DFT results

DFT-r2SCAN run on PbSiO₄ (#141) finished: density = 7.13 g/cm³, energy above competing phases = 131 meV/atom, cohesive energy = 5.00 eV/atom
r2SCAN's bands with HSE06's correction to the gap (with spin-orbit coupling) run on NaSbTe₂ (#166), temperature: 300, carriers: holes, doping: 19 finished: calculated band gap with spin-orbit coupling = 0.99 eV [measured: NaSbTe2 (alloy, Fm-3m): band gap 0.47 eV]
DFT-r2SCAN run on LuNiAs (#189) finished: net magnetic moment = 0.0 μB per atom
DFT-r2SCAN run on CsRbPb₂Br₆ (#6) finished: net magnetic moment = 0.0 μB per atom